DFT results

wurtzite zinc polonide, ε_biax = +1% in the (0001) plane by r2SCAN0 -> calculated smallest direct gap 1.421 eV, energy relative to the unstrained cell 1.883 meV/atom, mean in-plane stress, positive in tension 0.939 GPa
BaAg2As2 (space group I4/mmm), +1.6% uniaxial strain along [001] by MS-B86bl -> reflectance at 589 nm 37.62 %, refractive index at 589 nm 2.624, extinction coefficient at 589 nm 1.922, refractive index at 193 nm 1.373, extinction coefficient at 193 nm 1.779
Co2BC3 (space group Fmmm) by HSE12s (remark: doubtful: it relaxed to a cell whose proportions differ from the given one's by over 8%) -> volume 8 Å³/atom
In2CS (space group I-42d), uniaxial [110] strain of +4.5% by GGA-PBEsol -> volume 21 Å³/atom
MgLa2CoCu (space group P4/mmm) by r²SCAN -> density 5.426 g/cm³, mean distance to the nearest neighbour 2.724 Å, lattice constant a 5.138 Å, lattice constant c 4.923 Å, mean distance from the Cu site to its 12 nearest neighbours 3.583 Å
Si3H12AlN (space group R3m) by mBJ (remark: doubtful) -> hole mass (harmonic mean over directions) 4.081 m_e
TaCo6Al5 (space group Cmmm) by GGA-PBEsol -> formation energy -0.6 eV/atom
Ni3Ag3Sn2 (space group P4mm), ε_biax = -1.2% in the (001) plane by GGA-PBEsol -> density of states within about 0.2 eV of the Fermi level 0.603 states/eV per atom, mean in-plane stress, positive in tension -0.780 GPa
Ni9ZnBi2 (space group P4/mmm) by MS0 -> net magnetic moment 0.3 μB/atom
ZrTiPd2 (space group P4/mmm), ε_biax = -1.5% in the (001) plane by r²SCAN -> lattice constant a 3.055 Å, lattice constant c 7.197 Å, density 8.701 g/cm³, mean distance to the nearest neighbour 2.736 Å, shortest distance from Zr to its first shell of neighbours 2.983 Å, longest distance from Zr to its first shell of neighbours 3.055 Å
LaSi3 (space group Pm-3m) by DFT-LDA -> volume 19 Å³/atom
PtIrGeSi (space group Pm), ε_biax = -1.5% in the (010) plane by GGA-PBEsol -> calculated band gap 0.0 eV
Ca3BiO6 (space group R-3) by OFR2 -> formation energy -2.1 eV/atom
arsenic monoselenide (AsSe) (space group P21/c), at 4 gigapascals by r2SCAN+D3(BJ) -> lattice constant a 6.411 Å, lattice constant b 13.14 Å, lattice constant c 9.452 Å, density 5.596 g/cm³, mean distance to the nearest neighbour 2.383 Å, shortest distance from Se to its first shell of neighbours 2.376 Å; vs experimental value: AsSe (monoclinic, P21/c) at ambient pressure: density = 4.811 g/cm³; AsSe (P21/c): a = 6.73 Å (single crystal, single-crystal X-ray diffraction, on the paper's own axes)
FeCo2Cd (space group P4/mmm) by PBEsol+SOC -> density of states within about 0.2 eV of the Fermi level 0.939 states/eV per atom, largest spin moment on one atom 2.777 μB, largest orbital moment on one atom, in size 0.077 μB
Al2SeS (space group P21/m) by r²SCAN (remark: doubtful: it includes the strain energy of another functional's geometry) -> formation energy -0.9 eV/atom
NaCaLuH6 (space group P-6), +1.6% biaxial strain in the (11-20) plane, other dimensions held by r²SCAN -> mean electron effective mass 1.04 m_e
La2Zn5Al3 (space group P-4m2), at 4.5 GPa by HSE -> calculated band gap 0.0 eV
ZnCdH4F8 (space group F222) by HSE -> volume 10 Å³/atom
Rb6Fe2O5 (space group Cm) by GGA-PBEsol -> formation energy -1.2 eV/atom
LuTiTaO6 (space group P-31c) by GGA-PBEsol -> bulk modulus 173 GPa
hcp nickel by r2SCAN+rVV10 -> energy relative to the fcc structure 43.60 meV/atom, Poisson's ratio (Hill average) 0.310, longitudinal speed of sound in a polycrystal 5.990 km/s, transverse speed of sound in a polycrystal 3.141 km/s, elastic Debye temperature 478.0 K; vs experimental value: Ni (Fm-3m): longitudinal speed of sound = 5600 m/s, or 5.6 km/s (298 K), transverse speed of sound = 3.13 km/s (polycrystal); Ni (fcc, Fm-3m): Poisson's ratio = 0.31 (298 K); Ni (phase not stated): Debye temperature = 450 K (low-temperature limit, approximate)
Hf3Zr2RuN6 (space group P3m1) by PET-OMAD-S (machine-learned potential) (remark: without LO-TO splitting) -> highest zone-center phonon frequency 637 cm-1
V4WIn3 (space group P4/mmm) by MACE-MPA-0 (machine-learned potential) (remark: without LO-TO splitting) -> highest zone-center phonon frequency 229 cm-1